First-principles data

Measurements on Co (Fm-3m) find a bulk modulus of 182 GPa (300 K). We ran DFT (LDA) on Co (Fm-3m) (remark: doubtful) and found that its K0 is 262 GPa.
We ran MACE-MPA-0 (machine-learned potential) on CuAu-ordered In0.5Ga0.5Sb (P-4m2, #115) and found that its K0 is 45 GPa.
We ran PET-OMat-S (machine-learned potential) on ordered Ta0.5Nb0.5C (P4/mmm, #123) and found that its K0 is 300 GPa.
When AlInS4Zn (I-4, #82) is calculated with PET-MAD-S 1.6+D3(BJ) (machine-learned potential), the K0 is 48 GPa.